Simulation summary

Calculations on RuTi3(110) surface in #123 (slab thickness = 8.6 Å) with WC yield a DOS within ~0.2 eV of E_F of 0.977 states/eV per atom.

With DFT (PBEsol), we obtain for Bi2CoTi4 in #140 a unit-cell edge length a of 10.44 Å, a unit-cell parameter c of 4.807 Å, a crystallographic density D_x of 8.481 g cm⁻³, a mean nearest-neighbour (NN) spacing of 2.594 Å and a smallest interatomic separation of 2.403 Å. When it is measured, a = 10.506 Å (X-ray diffraction).

With r2SCAN meta-GGA, we obtain for a neutral Cu-on-P antisite (site 1 of 3) in AgCu3P4Sr2 in #115 (30 atoms per supercell) a DOS within ~0.4 eV of E_F of 0.306 states/eV per atom.

Calculations on AlSb(101) surface in #136 (slab thickness = 11.3 Å) with HSE06 hybrid DFT yield a mean nearest-neighbour (NN) spacing of 2.630 Å, a film thickness measured between the outermost atomic centers of 9.598 Å and a smallest interatomic separation of 2.570 Å.

With HISS, we obtain for a neutral O vacancy (site 1 of 5) in Ca2CrPO7 in Cm (33-atom cell) (remark: doubtful) a calculated largest gap near E_F of 1.154 eV.

Calculations on substitutional Ti on the Nb site (site 1 of 2) in N4Nb2VZr in #25 (on 1 of 8 sublattice sites) with AM05 yield a DOS within ~0.4 eV of E_F of 0.427 states/eV per atom.

Calculations on AlB2 in #191 with SevenNet-0 (machine-learned potential) yield an average volume per atom of 8.6 Å3/atom.

With r2SCAN meta-GGA, we obtain for CTiV(100) surface in #119 (slab thickness = 6.2 Å) a work function of 3.76 eV.

With r2SCAN meta-GGA, we obtain for BRu in #187 an average volume per atom of 10.1 Å3/atom.

With PBEsol+D3, we obtain for a neutral Zn monovacancy (site 1 of 3) in S5SeZn6 in #157 (36 atoms per supercell) a calculated largest gap near E_F of 2.281 eV and a calculated HOMO-LUMO gap of 0.000 eV.

With HSE06 hybrid DFT, we obtain for HLaO(11-20) surface in #166 (slab thickness = 4.0 Å) a calculated min. direct gap of 4.401 eV.

Calculations on O substituting for C (site 1 of 3) in Hf5TiC3N3 in P3m1 (1 in 9) with r2SCAN meta-GGA yield a ΔE_sub of -3.65 eV.

With DD-RSH-CAM, we obtain for substitutional Rh on the Ge site in spinel GeNi2O4 (on 1 of 4 sublattice sites) (remark: doubtful) a calculated largest gap near E_F of 2.253 eV, a calculated HOMO-LUMO gap of 2.253 eV, a total spin magnetic moment of the cell of 15 μ_B and a largest local spin magnetic moment μ_spin of 1.800 μ_B.

With HSE06 hybrid DFT, we obtain for substitutional Bi on the As site in As2HgRa2 in #127 (on 1 of 12 sublattice sites) a DOS within ~0.4 eV of E_F of 0.261 states/eV per atom.

Calculations on a neutral Zn-on-Te antisite (site 3 of 3) in STe3Zn4 in #160 (32 atoms per supercell) with r2SCAN meta-GGA (remark: doubtful) yield a calculated largest gap near E_F of 0.368 eV.

Calculations on Cl5Cs2Tl(100) surface in #107 (slab thickness = 15.4 Å) with r2SCAN meta-GGA yield an ionization energy of 7.52 eV.